We ran r2SCAN on Ga5As3Se3 (space group Pmm2) and found that its length of lattice vector a is 3.951 Å, its b-axis length is 11.84 Å and its c-axis lattice parameter is 5.655 Å. We ran r2SCAN on RuCuZn2 (space group Fm-3m) and found that its length of lattice vector a is 5.905 Å, its mass density is 9.529 g/cc, its mean NN distance is 2.557 Å and its shortest nearest-neighbor distance is 2.557 Å. When a Li_{Mg} center in pyrite-type magnesium peroxide (1 in 16) is calculated with r2SCAN, the length of lattice vector a is 4.833 Å, the ⟨d_NN⟩ (dopant site, 6-fold coordination) is 2.105 Å and the relative change in volume per atom is -0.064 %. We ran r2SCAN on ordered Mg0.25Zn0.75Se (space group I-42m) and found that its length of lattice vector a is 5.741 Å and its c-axis lattice parameter is 11.46 Å. When SnIn15Rh4Ca4 (space group Amm2) is calculated with r2SCAN, the length of lattice vector a is 8.666 Å, the b-axis length is 8.599 Å and the c-axis lattice parameter is 14.86 Å. We ran r2SCAN on Zn7AlCd4S12 (space group P3m1) (far pair) and found that its length of lattice vector a is 7.819 Å, its c-axis lattice parameter is 19.70 Å and its shortest Al–Al distance is 6.935 Å. When a Sb_{Mo} center (next to 3 S and 3 Se) in Mo3NbS4Se4 (space group P-6m2) (16.7% Sb) is calculated with r²SCAN+D3(BJ), the length of lattice vector a is 3.307 Å, the c-axis lattice parameter is 25.41 Å, the ⟨d_NN⟩ (dopant site, 6-fold coordination) is 2.686 Å and the relative change in volume per atom is 3.050 %. We ran r2SCAN on ordered Si0.5Ge0.5O2 (space group Cmmm) and found that its length of lattice vector a is 6.047 Å, its b-axis length is 6.112 Å and its c-axis lattice parameter is 2.776 Å. When Co substituting for V in V (space group Im-3m) (6.25% Co) is calculated with r2SCAN, the length of lattice vector a is 2.959 Å, the ⟨d_NN⟩ (dopant site, 8-fold coordination) is 2.544 Å and the relative change in volume per atom is -2.236 %. When a Re_{Cu} center (site 1 of 2) in kesterite CZTSe (1 in 10) is calculated with r2SCAN, the length of lattice vector a is 5.717 Å, the c-axis lattice parameter is 11.53 Å, the ⟨d_NN⟩ (dopant site, 4-fold coordination) is 2.368 Å and the relative change in volume per atom is 1.966 %. When a Sn_{Ge} center in Cu2Sb-type manganese aluminum germanide (12.5% Sn) is calculated with PBEsol, the length of lattice vector a is 3.880 Å, the c-axis lattice parameter is 5.858 Å, the ⟨d_NN⟩ (dopant site, 9-fold coordination) is 2.712 Å and the relative change in volume per atom is 2.182 %. We ran PBEsol on Hf6C5 (space group R-3m) and found that its length of lattice vector a is 3.585 Å and its c-axis lattice parameter is 41.97 Å. We ran r2SCAN on SrRh2As2 (space group P21/c) and found that its length of lattice vector a is 4.228 Å, its b-axis length is 11.38 Å, its c-axis lattice parameter is 8.435 Å, its mass density is 7.288 g/cc, its mean NN distance is 2.557 Å and its β angle of the conventional unit cell is 95.59 deg. Measurements on it find a = 4.212, b = 11.056, c = 8.43 Å (monoclinic alpha phase, single crystal, 300 K, single-crystal XRD, on the paper's own axes). We ran r2SCAN on Sr2Pt3Sn (space group R-3m) and found that its length of lattice vector a is 5.796 Å and its c-axis lattice parameter is 13.24 Å. We ran r2SCAN on BaOsF6 (space group R-3m) and found that its length of lattice vector a is 7.544 Å and its c-axis lattice parameter is 7.194 Å. When NiPdLa4 (space group P4/mcc) is calculated with PBEsol, the length of lattice vector a is 7.064 Å, the c-axis lattice parameter is 6.374 Å, the mass density is 7.525 g/cc, the mean NN distance is 3.006 Å and the shortest nearest-neighbor distance is 2.988 Å. We ran HSE06 on CrLiKO4 (space group I-4) and found that its length of lattice vector a is 5.553 Å, its c-axis lattice parameter is 8.009 Å, its mass density is 2.179 g/cc, its mean NN distance is 1.837 Å and its shortest nearest-neighbor distance is 1.625 Å. We ran r²SCAN+rVV10 on Mo substituting for Sb (site 2 of 2) in hexagonal GeSb4Te7 (space group P-3m1) (1 in 12) and found that its length of lattice vector a is 4.254 Å, its c-axis lattice parameter is 23.96 Å, its ⟨d_NN⟩ (dopant site, 6-fold coordination) is 2.846 Å and its relative change in volume per atom is -1.174 %. We ran r²SCAN+D3(BJ) on a P_{Se} center (site 3 of 3) in SnHf2SSe5 (space group Cm) (1 in 30) and found that its length of lattice vector a is 6.534 Å, its b-axis length is 11.24 Å, its c-axis lattice parameter is 6.192 Å, its ⟨d_NN⟩ (dopant site, 3-fold coordination) is 2.556 Å and its relative change in volume per atom is -0.940 %. We ran r2SCAN on Al substituting for Mg in Mg2LaPd (space group Cmcm) (1 in 12) and found that its length of lattice vector a is 4.368 Å, its b-axis length is 10.44 Å, its c-axis lattice parameter is 8.242 Å, its ⟨d_NN⟩ (dopant site, 12-fold coordination) is 3.165 Å and its relative change in volume per atom is -1.194 %. When Cu7Pt5 (space group P3m1) is calculated with r2SCAN, the length of lattice vector a is 2.688 Å and the c-axis lattice parameter is 25.56 Å. We ran PBEsol on RbTl3I4 (space group Cmmm) and found that its length of lattice vector a is 9.891 Å, its b-axis length is 13.97 Å and its c-axis lattice parameter is 4.936 Å. When Pb3Sn2S2Te3 (space group Cm) is calculated with PBEsol, the length of lattice vector a is 7.542 Å, the b-axis length is 4.364 Å and the c-axis lattice parameter is 17.95 Å. When an atomically thin sheet of ordered Sn0.5Ge0.5S0.75Se1.25 is calculated with r2SCAN, the length of lattice vector a is 6.340 Å, the b-axis length is 7.326 Å and the thickness between the outermost atoms is 3.089 Å.